Computed values

| Crystal | Space group | Case | Functional | Remark | Result | experiment |
|---|---|---|---|---|---|---|
| GeSnS2Se2 | Cm | - | r2SCAN+D3(BJ) | doubtful | harmonic average of the effective mass of holes over crystal directions 0.578 mₑ | - |
| tetragonal LaAgPb$_{2}$Al | #119 | - | LAK | - | V/N 28.6 Å^3/atom | - |
| 1T-TaTe$_{2}$ | #164 | - | LDA | - | V/N 25.0 Å^3/atom | TaTe2 (C2/m): volume = 26.32 Å³/atom (diffraction) |
| tetragonal HfTiGe$_{2}$O$_{8}$ | #82 | +1.6% biaxial strain parallel to (001) | vdW-DF2 | - | median ħω of optical transitions 5.842 eV; energy difference ΔE with respect to the unstrained lattice 6.565 meV/atom; direction-averaged in-plane stress σ$_{ip}$ (positive for tension) 6.216 GPa | - |
| tetragonal Ca$_{2}$AgCuS$_{2}$F$_{2}$ | #115 | - | optB88-vdW | - | CBM effective mass 0.36 mₑ | - |
| Ga7AlP4Sb4 | R3m | - | PBEsol | - | V/N 24.3 Å^3/atom | - |
| tetragonal Cs$_{2}$NbCl$_{4}$I$_{2}$ | #139 | - | PET-MAD-S 1.6 (machine-learned potential) | - | B$_{0}$ 12 GPa | - |
| 3R beta-CuCNS | - | -3% biaxial (10$\bar{1}$0) strain at constant perpendicular cell length | HSE06 | - | average nearest-neighbor distance 1.464 Å; shortest C nearest-neighbour distance 1.157 Å; distance from carbon to the furthest atom in its first coordination sphere 1.157 Å | - |